First-principles data

Calculations on ZrScInAl (I4/mmm) with PET-MAD-S 1.6 (machine-learned potential) yield an atomic volume of 21 Å^3/atom. With DFT-PBEsol, we obtain for NaLuO2 (P63/mmc) (uniaxially strained by +2% along [1-100]) an atomic volume of 13 Å^3/atom. With DFT-PBEsol, we obtain for InAlP2 (P3m1) (pressurized to 2 GPa) an atomic volume of 22 Å^3/atom. Calculations on NaCa2InBr6 (R3) with r2SCANh yield an atomic volume of 33 Å^3/atom. With PET-OMat-S (machine-learned potential), we obtain for MgFe2O3 (C2/m) (remark: not the ground state; doubtful) an atomic volume of 10 Å^3/atom. With SG4, we obtain for LaPdTe (P-6m2) an atomic volume of 24 Å^3/atom. Calculations on rhombohedral Bi (R-3m) with DFT-PBEsol yield an atomic volume of 34 Å^3/atom. In the lab, Bi (R-3m) shows a volume of 35.38 Å³/atom (diffraction). With DFT-PBEsol, we obtain for cubic K2LiAlF6 (Fm-3m) an atomic volume of 12 Å^3/atom. Experiment gives it a volume of 12.06 Å³/atom (diffraction). With DFT (r2SCAN), we obtain for Ti3Ru3GeSi2 (P-62m) an atomic volume of 15 Å^3/atom. With SevenNet-l3i5 (machine-learned potential), we obtain for SrCu2 (Fd-3m) an atomic volume of 19 Å^3/atom. Calculations on Zn2BiSbO6 (R-3) with SevenNet-0 (machine-learned potential) yield an atomic volume of 14 Å^3/atom. With DFT (LDA), we obtain for MnS (I-4m2) an atomic volume of 19 Å^3/atom. Experiment gives MnS (F-43m) a volume of 21.95 Å³/atom (diffraction). Calculations on Ru3As2P10 (P1) with SevenNet-l3i5 (machine-learned potential) yield an atomic volume of 16 Å^3/atom. Calculations on Pt3MoSe2Te6 (P3m1) with DFT (LDA) yield an atomic volume of 23 Å^3/atom. Calculations on RbAu (Fm-3m) with DFT (r2SCAN) yield an atomic volume of 42 Å^3/atom. Experimentally, RbAu (Pm-3m) has a volume of 34.41 Å³/atom (293 K, diffraction). With DFT (LDA), we obtain for cubic ZrN an atomic volume of 12 Å^3/atom. Experiment gives it a volume of 11.99 Å³/atom (diffraction). Calculations on HgCd3O4 (Pmmm) (uniaxially strained by +3% along [010]) with BEEF-vdW yield an atomic volume of 14 Å^3/atom. Calculations on BeZn3Te4 (I-42m) (ε_biax = -2% in the (001) plane) with DFT-PBEsol yield an atomic volume of 26 Å^3/atom. With r2SCAN+D3(BJ), we obtain for BiSAt (P21/m) (uniaxially strained by +1.5% along [100]) an atomic volume of 37 Å^3/atom. With DFT-PBEsol, we obtain for stannite Cu2ZnGeS4 (I-42m) an atomic volume of 18 Å^3/atom. Calculations on GeO2 (Pa-3) with LAK yield an atomic volume of 9 Å^3/atom. Experiment gives GeO2 (P42/mnm) a volume of 9.21 Å³/atom (diffraction). Calculations on MoNbS2Se2 (Amm2) with GFN1-xTB (tight binding) (remark: doubtful: it relaxed to a cell whose proportions differ from the given one's by over 8%) yield an atomic volume of 18 Å^3/atom. With PET-MAD-S 1.6 (machine-learned potential), we obtain for Ga5P2Sb3 (R3m) an atomic volume of 25 Å^3/atom. Calculations on Sc5Ni3 (P4/mmm) with PET-OMat-S (machine-learned potential) yield an atomic volume of 18 Å^3/atom. Calculations on RbKS5 (Cm) (pressurized to 4.5 GPa) with MACE-MPA-0 (machine-learned potential) yield an atomic volume of 25 Å^3/atom. Calculations on NiPtSb2 (P-3m1) with DFT (LDA) yield an atomic volume of 18 Å^3/atom. With HSE06+D3(BJ), we obtain for LiHgBr3 (C2/m) an atomic volume of 28 Å^3/atom. Calculations on Hf3TiZn4 (Im-3m) with SevenNet-l3i5 (machine-learned potential) yield an atomic volume of 18 Å^3/atom. Calculations on SiGe3C4 (P-43m) with DFT (r2SCAN) yield an atomic volume of 12 Å^3/atom. With DFT (r2SCAN), we obtain for Fe3Al2Si (P4/mmm) an atomic volume of 11 Å^3/atom. Calculations on Cu2MgGeSe4 (I-42m) with DFT-PBEsol yield an atomic volume of 22 Å^3/atom. With hybrid DFT (HSE06), we obtain for YGa3N4 (R3m) an atomic volume of 13 Å^3/atom.